Computed values

Task: estimate the DFT (r2SCAN) result for Hf2ZrVN4 (Pmmm) (at 6 GPa).
Answer: length of lattice vector a 3.172 Å, unit-cell edge length b 4.454 Å, c lattice constant 6.244 Å, density 10.45 g cm⁻³, mean NN distance 2.202 Å and shortest V–neighbor distance in the first coordination shell 2.190 Å

Q: What does DFT (r2SCAN) give for CoRu3Mn (I4mm) (remark: not the ground state)?
A: The length of lattice vector a is 2.694 Å.

Task: estimate the DFT (r2SCAN) result for WV2O8 (Cmm2) ((001) biaxial strain, ε = -0.5%).
Answer: length of lattice vector a 3.674 Å, unit-cell edge length b 19.17 Å, c lattice constant 4.001 Å, density 4.875 g cm⁻³, mean NN distance 1.738 Å and shortest V–neighbor distance in the first coordination shell 1.601 Å

Q: What does DFT (r2SCAN) give for Sn2Ga4La3 (C2/m)?
A: The length of lattice vector a is 11.99 Å, the unit-cell edge length b is 4.405 Å, the c lattice constant is 8.914 Å, the density is 6.655 g cm⁻³, the mean NN distance is 2.759 Å and the lattice parameter β (conventional cell) is 98.53 deg.

Q: What does DFT (r2SCAN) give for NiZrGe (Pnma) (+3% strain applied along the [100] axis)?
A: The length of lattice vector a is 6.757 Å, the unit-cell edge length b is 3.844 Å, the c lattice constant is 7.287 Å, the density is 7.811 g cm⁻³, the mean NN distance is 2.523 Å and the shortest Ni–neighbor distance in the first coordination shell is 2.400 Å.
In the lab, NiZrGe (Pnma) shows a = 6.553, b = 3.883, c = 7.36 Å (quoted from experiment, on the paper's own axes).

Task: estimate the r2SCAN+D3(BJ) result for C16H16N2S4 (P-1).
Answer: length of lattice vector a 5.839 Å, unit-cell edge length b 8.067 Å, c lattice constant 9.128 Å, density 1.509 g cm⁻³ and mean NN distance 1.200 Å

Q: What does DFT (r2SCAN) give for Ga3InCo4La2 (P-4m2)?
A: The length of lattice vector a is 4.206 Å, the c lattice constant is 10.01 Å, the density is 7.852 g cm⁻³, the mean NN distance is 2.578 Å, the shortest La–neighbor distance in the first coordination shell is 3.133 Å and the longest La bond length in the first coordination shell is 3.457 Å.

Task: estimate the hybrid DFT (HSE06) result for AlCo2Ta2Sb (I-42d).
Answer: length of lattice vector a 5.784 Å, c lattice constant 11.56 Å, density 10.79 g cm⁻³ and mean NN distance 2.468 Å

Q: What does DFT (r2SCAN) give for TlPbI3 (Cmcm)?
A: The length of lattice vector a is 4.662 Å, the unit-cell edge length b is 15.23 Å, the c lattice constant is 11.90 Å, the density is 6.227 g cm⁻³ and the mean NN distance is 3.285 Å.
Measurements on TlPbI3 (Cmcm) find a = 4.625, b = 14.885, c = 11.857 Å (diffraction, on the paper's own axes) and a density of 6.6 g/cm³ (measured density).

Task: estimate the DFT (r2SCAN) result for rhombohedral Lu6MoO12 (R-3).
Answer: length of lattice vector a 9.616 Å, c lattice constant 9.137 Å, density 9.108 g cm⁻³, mean NN distance 2.068 Å, shortest Mo–neighbor distance in the first coordination shell 1.935 Å and longest Mo bond length in the first coordination shell 1.935 Å
As measured, it has a = 9.594, c = 9.127 Å (powder X-ray diffraction).

Task: estimate the hybrid DFT (HSE06) result for Zn3Cd3SSe5 (Cm).
Answer: length of lattice vector a 21.71 Å, unit-cell edge length b 4.140 Å, c lattice constant 6.783 Å, density 5.232 g cm⁻³, mean NN distance 2.495 Å and lattice parameter β (conventional cell) 90.01 deg

Q: What does HSE06+D3 give for C7H6ClNO2 (P-1) (at p = 3 GPa)?
A: The length of lattice vector a is 3.539 Å, the unit-cell edge length b is 5.376 Å, the c lattice constant is 16.57 Å, the density is 1.844 g cm⁻³, the mean NN distance is 1.194 Å and the shortest H–neighbor distance in the first coordination shell is 1.078 Å.
Experiment gives C7H6ClNO2 (P-1) a = 3.872, b = 5.807, c = 17.372 Å (single crystal, 293 K, single-crystal X-ray diffraction, on the paper's own axes).

Q: What does DFT (PBEsol) give for In2Ni2Co2CdMg (P-4m2) (at p = 8 GPa)?
A: The length of lattice vector a is 4.152 Å, the c lattice constant is 6.276 Å, the density is 9.235 g cm⁻³, the mean NN distance is 2.592 Å, the shortest Ni–neighbor distance in the first coordination shell is 2.582 Å and the longest Ni bond length in the first coordination shell is 2.622 Å.

Q: What does hybrid DFT (HSE06) give for gamma-TeO2 (-2% strain applied along the [001] axis)?
A: The length of lattice vector a is 4.488 Å, the unit-cell edge length b is 4.972 Å, the c lattice constant is 8.692 Å, the density is 5.466 g cm⁻³, the mean NN distance is 1.861 Å and the shortest O–neighbor distance in the first coordination shell is 1.848 Å.
Measurements on TeO2 (P212121) find a = 4.351, b = 4.898, c = 8.576 Å (diffraction, on the paper's own axes). Measurements on unstrained TeO2 (paratellurite, P41212) find a density of 5.99 g/cm³ (298 K).

Task: estimate the DFT (r2SCAN) result for β1-Cu3Al (Fm-3m).
Answer: length of lattice vector a 5.785 Å, density 7.466 g cm⁻³, mean NN distance 2.505 Å, shortest Cu–neighbor distance in the first coordination shell 2.505 Å and longest Cu bond length in the first coordination shell 2.505 Å
Experiment gives it a = 5.84 Å (DO_3).

Q: What does DFT (r2SCAN) give for AgPtCu2 (P2/c)?
A: The length of lattice vector a is 4.533 Å, the unit-cell edge length b is 5.576 Å, the c lattice constant is 4.773 Å, the density is 12.62 g cm⁻³, the mean NN distance is 2.637 Å and the lattice parameter β (conventional cell) is 110.3 deg.